First-principles data

MgZnO2 (P3m1)
functional: revPBE+D3(BJ)
volume: 12.0 Å³ per atom

Ba2ZrPbO6 (Fm-3m), +1% biaxial strain in the (111) plane
functional: DFT (PBEsol)
lowest optical phonon at the zone centre (negative if imaginary): -103.4 cm⁻¹
mean electronic relative permittivity: 5.238
long-wavelength refractive index (mean over directions): 2.289
birefringence (extraordinary less ordinary index): -0.014

GaLiLu4S8 (F-43m)
functional: DFT (PBEsol)
mean electron effective mass: 0.25 electron masses

InAlN2 (I-42d)
functional: HSE06@PBE
computed smallest direct gap: 2.493 eV
experiment: Al0.5In0.5N (alloy, wurtzite, P63mc): optical gap = 2.56 eV (film, sputtered on sapphire, degenerate n-type 10^20-10^21 cm-3, Burstein-Moss shifted)

cubic lanthanum aluminium oxide, under uniaxial strain of +3% in the [110] direction, other dimensions fixed
functional: PBE+D3
computed smallest direct gap: 3.348 eV
experiment: unstrained LaAlO3 (R-3c): band gap = 5.6 eV (single crystal, optical measurement)

Au2InPdSn4 (P2/m)
functional: DFT (PBEsol)
formation energy: -0.23 eV per atom

diantimony trisulfide (Sb2S3), two-dimensional crystal, uniaxial strain εxx = -0.8%, x ∥ shortest lattice vector
functional: HSE06@PBE
computed smallest direct gap: 1.461 eV

Al2LiRh (Fm-3m), fixed LiRhGa2 cell
functional: PET-OMAD-S (machine-learned potential)
longitudinal speed of sound in a polycrystal: 6.086 km/s
transverse speed of sound in a polycrystal: 3.296 km/s
elastic Debye temperature: 461.2 K

2H-tungsten(IV) selenide, +1.5% isotropic strain within the (0001) plane
functional: r2SCAN meta-GGA
hole mass (harmonic mean over directions): 0.767 m_e
experiment: WSe2 (monolayer, P63/mmc): hole mass = 0.45 m_e (monolayer, temperature dependence of Shubnikov-de Haas oscillation amplitude)

SeTe2Zn3 (P3m1)
functional: PBE+D3
computed band gap: 0.59 eV

Eu2In16Pt7 (Cmmm)
functional: PBE+U
largest spin moment on one atom: 6.730 μB

AlGaIn2O6 (R3)
functional: DFT (PBEsol)
bulk modulus: 195 GPa

ScGaAl2N4 (P-42m)
functional: SevenNet-l3i5 (machine-learned potential)
formation energy: -1.18 eV per atom

Ti8Si5Ge3 (Pm), +3% uniaxial strain along [010], other dimensions held
functional: DFT (PBEsol)
density of states within about 0.4 eV of the Fermi level: 0.714 states/eV per atom
energy relative to the unstrained cell: 8.978 meV/atom
uniaxial stress, positive in tension: 5.988 GPa

Ge2PtZr (Pmn21)
functional: DFT (PBE)
longest distance from Ge to its first shell of neighbours: 3.276 Å

hafnium(IV) telluride (HfTe2) (P-3m1)
functional: rev-vdW-DF2
density of states within about 0.2 eV of the Fermi level: 0.227 states/eV per atom
mean Fermi velocity: 4.203 10⁵ m/s